Calculated properties

Task: estimate the SevenNet-0 (machine-learned potential) result for IrCo2PdGa4 (C2/m) (C2/m order).
Answer: volume 13.5 Å^3/atom

Q: What does HSE06 give for Ti2Si5C7 (R3m) (-2.25% biaxial strain in the (0001) plane, other dimensions held)?
A: The calculated min. direct gap is 1.796 eV.

Q: What does rVV10 give for CaAuGa6 (P4/mmm)?
A: The DOS near EF (about ±0.2 eV) is 0.330 states/eV per atom.

Q: What does PBEsol give for Zr2VFe3 (R-3m) (spins 120° order)?
A: The DOS near EF (about ±0.2 eV) is 1.160 states/eV per atom, the maximum atom-resolved spin moment is 0.032 Bohr magnetons and the energy relative to the FM-initialized state is 20.88 meV per Fe atom.

Task: estimate the PET-OMAD-S (machine-learned potential) result for Au2Zn3Ga3 (R32).
Answer: wavenumber of the lowest-lying optical phonon at the Brillouin zone centre (negative if imaginary) 56.53 cm⁻¹

Q: What does r2SCAN give for Cu2TiSe2Te (Imm2)?
A: The volume is 23.4 Å^3/atom.

Task: estimate the HSEsol result for S (Pnnm) (at 6 GPa).
Answer: calculated energy band gap 2.22 eV
In experiments on S (Fddd) at ambient pressure, the band gap is 2.6 eV (300 K).

Task: estimate the r2SCAN result for Pb7SnS6Se2 (C2/m) (-0.5% biaxial strain in the (100) plane).
Answer: calculated min. direct gap 0.490 eV

Task: estimate the OFR2 result for PtIr3Al4 (Im-3m).
Answer: formation energy -0.91 eV/atom

Q: What does revTPSS give for Nb2V2Pt (Pm) (Pm order with 52% unlike pairs)?
A: The DOS near EF (about ±0.4 eV) is 1.116 states/eV per atom.

Task: estimate the r2SCAN result for BaP3 (P21/c).
Answer: formation energy -0.82 eV/atom

Task: estimate the PBEsol result for La2PdCuSi4 (Amm2).
Answer: volume 18.7 Å^3/atom

Q: What does r2SCAN give for TaNbCo4Mo2 (P-4m2)?
A: The volume is 13.3 Å^3/atom.

Q: What does PBEsol give for Hf2ZrGeO8 (Cmmm)?
A: The formation energy is -3.08 eV/atom.

Q: What does LDA give for Ga3Al2PSb4 (R3m) (-1.2% uniaxial strain along [11-20])?
A: The calculated energy band gap is 0.00 eV.

Task: estimate the PBEsol result for Hf4TiMo (Amm2).
Answer: calculated energy band gap 0.00 eV

Task: estimate the PBEsol result for CoAu3Ni3 (Imm2).
Answer: a 2.727 Å, unit-cell edge length b 3.379 Å, cell length c 20.28 Å, theoretical density 14.68 g/cm³ and avg. NN distance rNN 2.516 Å

Q: What does r2SCAN give for LiLaSe2 (R-3m)?
A: The bulk elastic modulus is 39 GPa.

Task: estimate the B3PW91 result for GePtO4 (I41md).
Answer: calculated energy band gap 3.01 eV

Q: What does PET-OMAD-S (machine-learned potential) give for Ba2GaTe4 (P21/m)?
A: The formation energy is -1.12 eV/atom.

Task: estimate the r2SCAN result for Mg2LuSbO6 (R3).
Answer: elastic constant C13 96.56 GPa, elastic constant C33 262.3 GPa, elastic constant C44 96.96 GPa, polycrystalline Poisson's ratio ν (Hill average) 0.263, longitudinal acoustic velocity (polycrystalline average) 6.685 km/s and transverse wave speed cT in a polycrystalline solid 3.793 km/s

Task: estimate the MGGAC result for CdAg4As2 (R-3m).
Answer: DOS near EF (about ±0.2 eV) 0.103 states/eV per atom

Q: What does LDA give for a 2D sheet of MoReSe4?
A: The DOS near EF (about ±0.2 eV) is 0.414 states/eV per atom.

Task: estimate the PBEsol result for WCu8 (I4/mmm).
Answer: bulk elastic modulus 181 GPa

Task: estimate the HSE06 result for Sr2PbO4 (P21/c).
Answer: calculated energy band gap 3.11 eV
In the lab, Sr2PbO4 (Pbam) shows an optical gap of 1.75 eV (roughly, at room temperature, by diffuse reflectance, on a powder).

Task: estimate the PBEsol result for CsAgAu2Se2 (C2/m).
Answer: hole eff. mass (directional harmonic avg.) 0.414 m₀, isotropic shear modulus μ (Hill approximation) 6.90 GPa, E_VRH 17.50 GPa, polycrystalline Poisson's ratio ν (Hill average) 0.269 and longitudinal acoustic velocity (polycrystalline average) 1.745 km/s

Q: What does HSE06 give for cubic copper nitride (+3.6% shear strain between [001] and [110])?
A: The calculated min. direct gap is 1.540 eV, the strain-induced change in total energy is 1.276 meV/atom and the τ is 0.818 GPa.
As measured, Cu3N (Pm-3m) has a smallest direct gap of 2.15 eV (film, direct, activated reactive evaporation).

Q: What does r2SCAN+D3(BJ) give for SbSeI (Pnma)?
A: The a is 8.836 Å, the unit-cell edge length b is 4.139 Å, the cell length c is 10.53 Å, the theoretical density is 5.653 g/cm³, the avg. NN distance rNN is 2.792 Å and the d_min(Se–first shell) is 2.620 Å.
In experiments on SbSeI (Pnma), a = 8.708, b = 4.131, c = 10.422 Å (on the paper's own axes) and the density is 5.88 g/cm³ (298 K, X-ray).

Task: estimate the r2SCAN result for Na3Ga (P4/mmm).
Answer: DOS near EF (about ±0.2 eV) 0.479 states/eV per atom and mean carrier speed at the Fermi energy 7.178 10⁵ m/s

Q: What does SCAN give for Co5Pd (P4/mmm) (+3% biaxial strain in the (110) plane)?
A: The magnetic moment per atom is 1.58 μB per atom.

Task: estimate the r2SCAN result for Ti3Cr2C2N3 (I4mm) (at 8 GPa).
Answer: DOS near EF (about ±0.2 eV) 0.250 states/eV per atom, DOS spin polarization near EF 13.79 % and maximum atom-resolved spin moment 2.740 Bohr magnetons

Q: What does PBEsol give for NiMoSb2 (P63/mmc)?
A: The formation energy is -0.04 eV/atom.